[LDA] ordered In1.5Al0.5NAs (C2): E_form = -0.32 eV/atom
[LDA] CaLaS2 (R-3m): E_form = -2.30 eV/atom
[r2SCAN+SOC] In2SnSb (R3m) (remark: doubtful: it includes the strain energy of another functional's geometry): E_form = 0.06 eV/atom
[LDA] CsAlF4 (P4/mmm): E_form = -3.64 eV/atom
[HSE06+D3(BJ)] HfSTe (R-3m): E_form = -1.41 eV/atom
[WC] Ti2GaB6 (R-3m): E_form = -0.52 eV/atom
[r2SCAN] MgCu2SiSeTe3 (Cm): E_form = -0.40 eV/atom
[PBEsol] KNaMgSiS4 (I222): E_form = -1.16 eV/atom
[AM05] Hg3PbS3Te (Pmn2_1) (remark: doubtful: it includes the strain energy of another functional's geometry): E_form = -0.18 eV/atom
[r2SCAN+rVV10] ZrPt3S8 (P-3m1): E_form = -0.85 eV/atom
[SevenNet-0+D3(BJ) (machine-learned potential)] HfSn3S3Se5 (P3m1): E_form = -0.72 eV/atom
[MACE-MPA-0+D3(BJ) (machine-learned potential)] Cu2BrI (P42cm): E_form = -0.27 eV/atom
[r2SCAN] RbZnInBr6 (P312): E_form = -1.35 eV/atom
[PET-OMat-S (machine-learned potential)] Ti3Pt2NiGa3 (P-62m): E_form = -0.74 eV/atom
[rev-vdW-DF2] Mg5Sc3 (I4/mmm): E_form = -0.03 eV/atom
[WC] YRhZn (Cmcm) (remark: doubtful: it includes the strain energy of another functional's geometry): E_form = -0.70 eV/atom
[r2SCAN] CoCuIn3 (P3m1): E_form = 0.00 eV/atom
[PBEsol] ordered In0.4Ga0.6P0.4As0.6 (Imm2): E_form = -0.26 eV/atom
[LDA] MoSiC2 (R3m): E_form = 0.29 eV/atom
[LAK] CsLiTeBr4Cl2 (C2) (remark: doubtful: it includes the strain energy of another functional's geometry): E_form = -1.30 eV/atom
[r2SCAN] ordered Hf0.5Ti0.5GeO4 (Imm2): E_form = -2.60 eV/atom
[SevenNet-l3i5 (machine-learned potential)] Sn2TaNbO7 (Cm): E_form = -2.13 eV/atom
[PBEsol] NbAuIn2 (P4/mmm): E_form = -0.11 eV/atom
[r2SCAN+D3(BJ)-ATM] Zr4InC2S (P-6m2): E_form = -1.26 eV/atom
[BLYP] RhZn2Ga (P6_3/mmc) (remark: doubtful: it includes the strain energy of another functional's geometry): E_form = -0.26 eV/atom
[PBEsol] wurtzite MgTe (P6_3mc): E_form = -0.82 eV/atom [measured: formation enthalpy = -208 kJ/mol (powder, tabulated experimental enthalpy)]
[r2SCAN+D4] BiSeI (C2/m) (remark: doubtful: it includes the strain energy of another functional's geometry): E_form = -0.59 eV/atom [measured: BiSeI (Pnma): formation enthalpy = -103 kJ/mol (at 298 K, by electromotive force measurements)]
[SevenNet-0 (machine-learned potential)] PdSi2 (I4/mcm): E_form = -0.18 eV/atom
[MACE-MPA-0 (machine-learned potential)] Hf2MoPd (P4/mmm): E_form = -0.47 eV/atom
[PET-MAD-S 1.6 (machine-learned potential)] Tl2PbBr2I2 (C2/m): E_form = -1.01 eV/atom
[PET-OMat-S (machine-learned potential)] Tl3In2P3S3 (Pmm2): E_form = -0.08 eV/atom
[HSE06] LaZnSi (P4/nmm): E_form = -0.36 eV/atom